Simulation summary

[LDA] magnetite (iron(II,III) oxide) (Fd-3m): shear modulus of a randomly oriented polycrystal = 53.9 GPa, aggregate Young's modulus = 145 GPa, ν_iso = 0.348, elastic stiffness constant C11 = 216 GPa, elastic stiffness constant C12 = 131 GPa, elastic stiffness constant C13 = 131 GPa; vs observed: shear modulus 60.3 GPa (magnetite, inverse spinel, single crystal, VRH average from single-crystal constants, GHz ultrasonic interferometry), Young's modulus 230.8 GPa (magnetite, isotropic mean value for mineral), Poisson's ratio 0.26 (magnetite), C11 275 GPa (magnetite, spinel, single crystal, 298 K), C12 106 GPa (magnetite, single crystal, 298 K)
[optB88-vdW] RbCaF3 (Pm-3m): shear modulus of a randomly oriented polycrystal = 29.4 GPa, aggregate Young's modulus = 74.7 GPa, ν_iso = 0.271, elastic stiffness constant C11 = 118 GPa, elastic stiffness constant C12 = 22.4 GPa, elastic stiffness constant C13 = 22.4 GPa; vs observed: shear modulus 27.28 GPa (cubic perovskite, 298 K, Hill average of measured single-crystal elastic constants, ultrasonic pulse), Poisson's ratio 0.27 (cubic perovskite, 298 K, Hill average of measured single-crystal elastic constants, ultrasonic pulse)
[vdW-DF-cx] rutile germanium dioxide: shear modulus of a randomly oriented polycrystal = 130 GPa, aggregate Young's modulus = 328 GPa, ν_iso = 0.261, elastic stiffness constant C11 = 288 GPa, elastic stiffness constant C12 = 178 GPa, elastic stiffness constant C13 = 164 GPa; vs observed: shear modulus 150.9 GPa (rutile, 293 K, Hill average of single-crystal elastic constants, ultrasonic pulse), Young's modulus 378 GPa (tetragonal, isotropic average), Poisson's ratio 0.256 (rutile, 293 K, Hill average of single-crystal elastic constants, ultrasonic pulse), C11 337.2 GPa (single crystal, ultrasonics), C12 188.2 GPa (single crystal, ultrasonics), C13 187.4 GPa (rutile structure, 298 K)
[MS2] rocksalt lanthanum monosulfide: shear modulus of a randomly oriented polycrystal = 41.5 GPa, aggregate Young's modulus = 107 GPa, ν_iso = 0.293, elastic stiffness constant C11 = 210 GPa, elastic stiffness constant C12 = 24.8 GPa, elastic stiffness constant C13 = 24.8 GPa
[vdW-DF2] neighborite (sodium magnesium fluoride): shear modulus of a randomly oriented polycrystal = 41.9 GPa, aggregate Young's modulus = 105 GPa, ν_iso = 0.255, elastic stiffness constant C11 = 135 GPa, elastic stiffness constant C12 = 41.6 GPa, elastic stiffness constant C13 = 49.1 GPa; vs observed: shear modulus 46.7 GPa (perovskite, 298 K, Voigt-Reuss-Hill average)
[rev-vdW-DF2] orthorhombic cesium lead bromide (Pnma) (remark: it relaxed far from the starting structure): shear modulus of a randomly oriented polycrystal = 6.55 GPa, aggregate Young's modulus = 17.5 GPa, ν_iso = 0.335, elastic stiffness constant C11 = 30.5 GPa, elastic stiffness constant C12 = 12.8 GPa, elastic stiffness constant C13 = 17.1 GPa; vs observed: Young's modulus 15.8 GPa
[r2SCAN0] C15 ZrMo2: shear modulus of a randomly oriented polycrystal = 68.8 GPa, aggregate Young's modulus = 186 GPa, ν_iso = 0.354, elastic stiffness constant C11 = 284 GPa, elastic stiffness constant C12 = 176 GPa, elastic stiffness constant C13 = 176 GPa; vs observed: shear modulus 66.1 GPa (C15 Laves, polycrystal, sample with 5% Mo, corrected for porosity, ultrasonic pulse-echo)
[r2SCAN+rVV10] CsCl-type thallium chloride: shear modulus of a randomly oriented polycrystal = 13.3 GPa, aggregate Young's modulus = 35.0 GPa, ν_iso = 0.317, elastic stiffness constant C11 = 51.1 GPa, elastic stiffness constant C12 = 22.3 GPa, elastic stiffness constant C13 = 22.3 GPa; vs observed: shear modulus 9 GPa, Young's modulus 25 GPa, Poisson's ratio 0.33 (CsCl type, 300 K, Hill average from single-crystal constants, ultrasonic pulse), C11 40.1 GPa (single crystal), C12 15.5 GPa (single crystal)
[rVV10] hexagonal cadmium selenide: shear modulus of a randomly oriented polycrystal = 12.7 GPa, aggregate Young's modulus = 34.9 GPa, ν_iso = 0.374, elastic stiffness constant C11 = 63.8 GPa, elastic stiffness constant C12 = 39.8 GPa, elastic stiffness constant C13 = 33.5 GPa; vs observed: shear modulus 15.3 GPa, Young's modulus 50 GPa, Poisson's ratio 0.38 (polycrystal, 295 K, from pulse-echo speeds of sound), C11 74.9 GPa (wurtzite, single crystal, 298 K, adiabatic), C12 46.09 GPa (wurtzite, single crystal, 298 K, adiabatic), C13 38.9 GPa (hexagonal, single crystal, 298 K)
[r2SCAN0] spinel germanium nitride: shear modulus of a randomly oriented polycrystal = 200 GPa, aggregate Young's modulus = 484 GPa, ν_iso = 0.211, elastic stiffness constant C11 = 453 GPa, elastic stiffness constant C12 = 193 GPa, elastic stiffness constant C13 = 193 GPa; vs observed: shear modulus 141 GPa (γ, spinel, nanoindentation)
[HSEsol] rock-salt VN (Fm-3m): shear modulus of a randomly oriented polycrystal = 201 GPa, aggregate Young's modulus = 489 GPa, ν_iso = 0.216, elastic stiffness constant C11 = 700 GPa, elastic stiffness constant C12 = 79.4 GPa, elastic stiffness constant C13 = 79.4 GPa; vs observed: shear modulus 142 GPa (NaCl type), Young's modulus 357 GPa (NaCl type); VN (Fm-3m): Poisson's ratio 0.256 (film, VRH average of measured elastic constants); VN (cubic, Fm-3m): C11 530 GPa (epitaxial single-crystal film on MgO(001), 1.2 um thick, SAW velocity directional variation), C12 121 GPa (epitaxial single-crystal film on MgO(001), 1.2 um thick, SAW velocity directional variation)
[vdW-DF3-opt2] Ag (Fm-3m): shear modulus of a randomly oriented polycrystal = 30.9 GPa, aggregate Young's modulus = 84.6 GPa, ν_iso = 0.367, elastic stiffness constant C11 = 128 GPa, elastic stiffness constant C12 = 95.3 GPa, elastic stiffness constant C13 = 95.3 GPa; vs observed: shear modulus 30 GPa (fcc), Young's modulus 76 GPa (fcc, annealed), Poisson's ratio 0.37 (fcc, annealed), C11 119 GPa (single crystal), C12 97.3 GPa